In the lab, LaFeO3 (orthoferrite (perovskite), Pnma) shows a saturation magnetisation of 0.00829 T (298 K, weak net moment of canted antiferromagnet). In the lab, LaFeO3 (orthorhombic perovskite, Pnma) shows an ordered moment of 4.6 μB (for Fe). At the DFT-HSE06 level, rhombohedral lanthanum ferrite shows a max. atomic moment of 3.97 Bohr magnetons, a μ_0M_s of 0.00 T and an E(lowest non-FM order) − E(FM) of -227 meV per magnetic atom.
At the DFT-r2SCAN level, Ti5Ge in Cmmm shows a max. atomic moment of 0.55 Bohr magnetons, a μ_0M_s of 0.00 T, a magnitude of the spin polarisation of the Fermi-level density of states of 0.00 % and an E(lowest non-FM order) − E(FM) of -6 meV per magnetic atom.
According to DFT-HSE06, namansilite (MnNaSi2O6) (remark: the magnetic order is undecided) has a max. atomic moment of 3.31 Bohr magnetons, a μ_0M_s of 0.44 T and an E(lowest non-FM order) − E(FM) of 0.0 meV per magnetic atom.
At the DFT-r2SCAN level, Mn7GeN2 in P4/mmm shows a max. atomic moment of 4.07 Bohr magnetons, a μ_0M_s of 0.24 T, a magnitude of the spin polarisation of the Fermi-level density of states of 18 % and an E(lowest non-FM order) − E(FM) of -120 meV per magnetic atom.
According to DFT-r2SCAN, NiCo8 in I4/mmm has a max. atomic moment of 1.97 Bohr magnetons, a μ_0M_s of 1.87 T, a magnitude of the spin polarisation of the Fermi-level density of states of 63 % and an E(lowest non-FM order) − E(FM) of 201 meV per magnetic atom.
According to DFT-r2SCAN, PtNiSr3O6 in R-3c has a max. atomic moment of 1.63 Bohr magnetons, a μ_0M_s of 0.00 T and an E(lowest non-FM order) − E(FM) of -2 meV per magnetic atom.
According to DFT-r2SCAN, Ga2CoGd in Cmcm (remark: the magnetic order is undecided) has a max. atomic moment of 7.13 Bohr magnetons, a μ_0M_s of 1.22 T and a magnitude of the spin polarisation of the Fermi-level density of states of 23 %.
According to DFT-r2SCAN, Ta3Cr3N in Fd-3m has a max. atomic moment of 0.78 Bohr magnetons, a μ_0M_s of 0.09 T and a magnitude of the spin polarisation of the Fermi-level density of states of 54 %.
According to DFT-r2SCAN, Ba3InIr2O9 in P63/mmc (remark: the magnetic order is undecided) has a max. atomic moment of 0.17 Bohr magnetons, a μ_0M_s of 0.00 T, a magnitude of the spin polarisation of the Fermi-level density of states of 0.00 % and an E(lowest non-FM order) − E(FM) of -3 meV per magnetic atom.
At the DFT-r2SCAN level, AlFe7 in I4/mmm shows a max. atomic moment of 2.70 Bohr magnetons, a μ_0M_s of 2.16 T, a magnitude of the spin polarisation of the Fermi-level density of states of 27 % and an E(lowest non-FM order) − E(FM) of 89 meV per magnetic atom.
According to r²SCAN+rVV10, CuMnTe4 in P21/c has a max. atomic moment of 4.21 Bohr magnetons, a μ_0M_s of 0.32 T, a magnitude of the spin polarisation of the Fermi-level density of states of 75 % and an E(lowest non-FM order) − E(FM) of 7 meV per magnetic atom.
At the DFT-r2SCAN level, UFeIr2 in P4/mmm shows a max. atomic moment of 2.82 Bohr magnetons, a μ_0M_s of 0.28 T and a magnitude of the spin polarisation of the Fermi-level density of states of 77 %.
Experiment gives CoFe3 (phase not stated) a saturation magnetisation of 2.504 T (298 K). At the DFT-r2SCAN level, D03-ordered CoFe3 shows a max. atomic moment of 2.87 Bohr magnetons, a μ_0M_s of 2.49 T, a magnitude of the spin polarisation of the Fermi-level density of states of 21 % and an E(lowest non-FM order) − E(FM) of 289 meV per magnetic atom.
At the PBE0 level, Sc7AgB24O48 in C2 (remark: the magnetic order is undecided) shows a max. atomic moment of 0.81 Bohr magnetons and a μ_0M_s of 0.03 T.
According to DFT-r2SCAN, AlCo3 in Fm-3m has a max. atomic moment of 2.10 Bohr magnetons, a μ_0M_s of 1.26 T, a magnitude of the spin polarisation of the Fermi-level density of states of 58 % and an E(lowest non-FM order) − E(FM) of 93 meV per magnetic atom.
At the DFT-r2SCAN level, EuGd2BeO5 in P21/c (remark: the magnetic order is undecided) shows a max. atomic moment of 6.86 Bohr magnetons, a μ_0M_s of 0.75 T and an E(lowest non-FM order) − E(FM) of -4 meV per magnetic atom.
At the DFT-r2SCAN level, Ga3Sc9O2 in P-3m1 shows a max. atomic moment of 0.26 Bohr magnetons, a μ_0M_s of 0.17 T, a magnitude of the spin polarisation of the Fermi-level density of states of 14 % and an E(lowest non-FM order) − E(FM) of 4 meV per magnetic atom.
At the DFT-r2SCAN level, Ir2Ni3 in C2/m (remark: the magnetic order is undecided) shows a max. atomic moment of 0.38 Bohr magnetons, a μ_0M_s of 0.17 T, a magnitude of the spin polarisation of the Fermi-level density of states of 6 % and an E(lowest non-FM order) − E(FM) of 2 meV per magnetic atom.
When BaNi2(AsO4)2 (R-3) is measured, the ordered moment is 2 μB (for Ni, 4.2 K, neutron diffraction). According to DFT-r2SCAN, BaNi2(AsO4)2 in R-3 has a max. atomic moment of 1.66 Bohr magnetons, a μ_0M_s of 0.00 T and an E(lowest non-FM order) − E(FM) of -7 meV per magnetic atom.
At the DFT-r2SCAN level, Ni3Fe4 in P-1 shows a max. atomic moment of 2.93 Bohr magnetons, a μ_0M_s of 1.98 T, a magnitude of the spin polarisation of the Fermi-level density of states of 60 % and an E(lowest non-FM order) − E(FM) of 52 meV per magnetic atom.
At the DFT-r2SCAN level, MnCoAs in Pnma shows a max. atomic moment of 3.69 Bohr magnetons, a μ_0M_s of 0.90 T, a magnitude of the spin polarisation of the Fermi-level density of states of 7 % and an E(lowest non-FM order) − E(FM) of 31 meV per magnetic atom.
According to DFT-r2SCAN, NiVO4 in C2/m (remark: the magnetic order is undecided) has a max. atomic moment of 0.90 Bohr magnetons, a μ_0M_s of 0.18 T, a magnitude of the spin polarisation of the Fermi-level density of states of 100 % and an E(lowest non-FM order) − E(FM) of 1 meV per magnetic atom.
At the DFT-HSE06 level, LaSc7Cr8Te8O48 in P-1 shows a max. atomic moment of 2.42 Bohr magnetons, a μ_0M_s of 0.00 T and an E(lowest non-FM order) − E(FM) of -5 meV per magnetic atom.
When Co3B (Pnma) is measured, the ordered moment is 1.116 μB (for Co, saturation magnetization) and the saturation moment per atom is 0.833 μB (Fe3C type). According to DFT-r2SCAN, Co3B in Pnma has a max. atomic moment of 1.52 Bohr magnetons, a μ_0M_s of 1.34 T and a magnitude of the spin polarisation of the Fermi-level density of states of 62 %.
According to r²SCAN+rVV10, RuLiCs2I6 in P-3m1 (remark: the magnetic order is undecided) has a max. atomic moment of 0.82 Bohr magnetons and a μ_0M_s of 0.00 T.
At the r²SCAN+U level, Ni7MgGe12O32 in Cm (remark: the magnetic order is undecided) shows a max. atomic moment of 1.69 Bohr magnetons, a μ_0M_s of 0.04 T and an E(lowest non-FM order) − E(FM) of -2 meV per magnetic atom.
At the DFT-r2SCAN level, Ti2Mn4Al3 in P-3m1 shows a max. atomic moment of 3.11 Bohr magnetons, a μ_0M_s of 0.00 T and a magnitude of the spin polarisation of the Fermi-level density of states of 0.00 %.
According to r²SCAN+rVV10, vanadium diselenide in R3m (remark: the magnetic order is undecided) has a max. atomic moment of 1.05 Bohr magnetons, a μ_0M_s of 0.00 T and an E(lowest non-FM order) − E(FM) of -1 meV per magnetic atom.
At the DFT-r2SCAN level, GaCo4Fe in C2/m shows a max. atomic moment of 3.01 Bohr magnetons, a μ_0M_s of 1.68 T, a magnitude of the spin polarisation of the Fermi-level density of states of 57 % and an E(lowest non-FM order) − E(FM) of 51 meV per magnetic atom.
At the DFT-r2SCAN level, alpha-iron disilicide (remark: the magnetic order is undecided) shows a max. atomic moment of 0.18 Bohr magnetons, a μ_0M_s of 0.05 T, a magnitude of the spin polarisation of the Fermi-level density of states of 73 % and an E(lowest non-FM order) − E(FM) of 0.0 meV per magnetic atom.
According to DFT-r2SCAN, Al3Fe14Dy2 in R-3m (remark: 4f moments left out) has a max. atomic moment of 2.80 Bohr magnetons, a μ_0M_s of 1.48 T, a magnitude of the spin polarisation of the Fermi-level density of states of 58 % and an E(lowest non-FM order) − E(FM) of 38 meV per magnetic atom.
According to r²SCAN+rVV10, OsHg7Tl16Te16 in P1 has a max. atomic moment of 1.04 Bohr magnetons, a μ_0M_s of 0.00 T and an E(lowest non-FM order) − E(FM) of -9 meV per magnetic atom.